First-principles data

compound	space group	case	expt.	theory	remark	result
LuAlO3	Pnma	-	-	r2SCAN+rVV10	-	volume per atom 10 Å³/atom
cubic IrPSe	P2_13, cubic	-	-	HSE06	-	computed direct band gap 2.73 eV
triclinic Ag8Hg3Ge4WO16	P1, triclinic	-	-	HSE06	-	computed direct band gap 0.73 eV
orthorhombic K2Zn5As4	Cmcm, orthorhombic	(100)-oriented surface	-	RPBE	-	RPBE molecular adsorption energy of CO2 -0.18 eV
Bi2O2S	Pnnm	Sn on Bi's site	-	the study of a defect (r2SCAN, against HSE06's band edges)	-	E_form (mid-gap Fermi level, growth conditions favoring the defect) 0.86 eV
bowieite (dirhodium trisulfide)	-	-	band gap = 0.8 eV (orthorhombic, thermal gap)	G0W0 with spin-orbit coupling	-	computed band gap E_g 1.0 eV
CuAl7Ti8N16	P-1	(10-3) surface	-	r²SCAN	-	workfunction 2.9 eV
tetragonal Pd3Te	I-4, tetragonal	-	-	r²SCAN	-	mass density 10.66 g/cm³; decomposition energy ΔE_d (compound minus competing phases) 35 meV atom⁻¹; cohesive energy of the solid 3.88 eV per atom; total density of states (TDOS) at E_F 0.35 per eV per atom
delta-strontium metasilicate	-	(001)-oriented surface	-	r2SCAN+rVV10	-	electron affinity E_ea calculated with a semilocal XC functional 0.89 eV; depth of the valence band maximum below the vacuum level in semilocal DFT 6.01 eV
monoclinic BiIrO4	P2_1/c, monoclinic	-	-	r2SCANh	-	computed direct band gap 0.47 eV; mass density 10.17 g/cm³; decomposition energy ΔE_d (compound minus competing phases) 53 meV atom⁻¹
cubic La3Sc5O12	Ia-3d, cubic	vanadium incorporated on the Sc sublattice	-	r2SCAN, against HSE06's band edges	-	donor ionisation energy (E_C − E_D) 1.44 eV; energy separation between the deepest defect level and the nearest band edge 2.06 eV; acceptor level position above E_v 4.96 eV
SrCa3O4	Cmmm	neutral O vacancy, O-rich	-	r²SCAN	-	formation energy E_f 7.1 eV
Li12AgPa3Se16	C2	-	-	r²SCAN	-	volume per atom 22 Å³/atom
orthorhombic BiGaO3	Pnma, orthorhombic	(010)-oriented surface	-	r2SCAN+U+rVV10	about 1.0 eV more on a face of like energy	electron affinity E_ea calculated with a semilocal XC functional 2.03 eV; depth of the valence band maximum below the vacuum level in semilocal DFT 5.40 eV
hexagonal Li2Mg6Cu	P-62m, hexagonal	-	-	r²SCAN	-	volume per atom 20 Å³/atom
Cu31P	Pm-3m	no spin	-	r²SCAN	-	volume per atom 11 Å³/atom
germanium	-	-	-	HSE06	-	E_f 0.0 eV per atom
tetragonal Gd4SiS3	I4/mmm, tetragonal	(100)-oriented surface	-	r²SCAN	-	non-dissociative H2 adsorption energy with the r2SCAN functional -0.20 eV
monoclinic Zn2SeO5	C2/c, monoclinic	-	-	r2SCAN for the defects, against the other code's G0W0 band edges	-	depth of the n-type pinning level below the G₀W₀ quasiparticle CBM 0.05 eV
tetragonal Pd4Se	P-42_1c, tetragonal	(100)-oriented surface	-	r²SCAN	-	E_surf 1.2 J/m2
monoclinic AgBi5Nb4O18	Cm, monoclinic	-	-	r²SCAN	-	incompressibility 67 GPa
La2GeSe	P4/mmm	-	-	r2SCAN+rVV10	-	incompressibility 67 GPa
Sr3SiO5	I4/mcm	-	-	r²SCAN	-	single-particle level of the hole polaron measured from the VBM 1.88 eV; stabilisation energy of the self-trapped hole relative to the delocalised hole 0.78 eV
La6CoPd2	P21/c	-	-	r²SCAN	-	shear modulus μ 11 GPa; E-modulus 31 GPa
Ruddlesden–Popper Sr3Ti2O7	I4/mmm, tetragonal	-	volume = 12.92 Å³/atom (diffraction)	r²SCAN	-	volume per atom 13 Å³/atom
orthorhombic SrYCuTe3	Cmcm, orthorhombic	(130)-oriented surface, slab: large	-	the study of adsorption in HSE06+D4 (starting from r2SCAN's structures)	-	energy of adsorption of CO from the D4-corrected HSE06 hybrid functional -0.64 eV
MgCu4In	F-43m	-	-	r²SCAN	-	net magnetic moment μ 0.0 Bohr magnetons per atom
tetragonal NaSc3Te4	I4/mmm, tetragonal	-	-	r2SCAN+rVV10	-	net magnetic moment μ 0.0 Bohr magnetons per atom
trechmannite (AgAsS2)	-	(01-12)-oriented surface	-	r²SCAN	-	E_surf 0.2 J/m2
cubic ordered GaSb0.25As0.75	P-43m, cubic	Al interstitial	-	the study of a defect (r2SCAN+rVV10, against HSE06's band edges)	-	E_form (mid-gap Fermi level, growth conditions favoring the defect) 2.99 eV; formation energy of the interstitial with the Fermi level at midgap, referenced to the pure element 2.66 eV
Fe2(C2O4)(HPO4)2·2H2O	P-1	-	-	r2SCAN+rVV10	-	net magnetic moment μ 0.0 Bohr magnetons per atom
monoclinic ordered Ba1.5Sr0.5MgSi2O7	Cm, monoclinic	(001)-oriented surface	-	G0W0 from r2SCAN, with the vacuum from r2SCAN	-	G0W0 electron affinity of the most stable surface -2.39 eV; E_vac − E_VBM (G0W0, lowest-energy surface) 5.17 eV